With rev-vdW-DF2, we obtain for GeBi2Te4 (R-3m) a cell volume per atom of 33 Å3/atom. As measured, it has a volume of 29.61 Å³/atom (diffraction).

Calculations on SiSn (R3m) (-1% biaxial strain in the (0001) plane) with GGA-PBEsol yield a N(E) within ~0.2 eV of E_F of 0.145 states/eV per atom and a mean in-plane stress σ_∥ (positive = tensile) of -1.236 GPa.

With LDA, we obtain for Ga3SbAs2 (P3m1) a K_0 of 66 GPa.

Calculations on In2YAlN4 (C2) with PET-OMat-S+D3(BJ) (machine-learned potential) yield a cell volume per atom of 15 Å3/atom.

Calculations on Zr2TaMoC4 (C2/m) (+3% biaxial strain in the (100) plane) with r²SCAN yield a N(E) within ~0.2 eV of E_F of 0.378 states/eV per atom, a strain energy of 35.73 meV/atom and a mean in-plane stress σ_∥ (positive = tensile) of 15.53 GPa.

With LAK, we obtain for ZrMoC2 (R-3m) (-2.4% uniaxial strain along [0001]) a calculated electronic band gap of 0.0 eV.

With LDA, we obtain for TaSbO5 (Pm) a transverse sound velocity v_t of the polycrystalline aggregate of 3.212 km/s and a Debye temperature from elastic constants of 450.4 K.

Calculations on NbTi5O12 (C2/m) (-2.4% biaxial strain in the (001) plane, other dimensions held) with GGA-PBEsol yield a strain energy of 21.88 meV/atom and a mean in-plane stress σ_∥ (positive = tensile) of -14.10 GPa.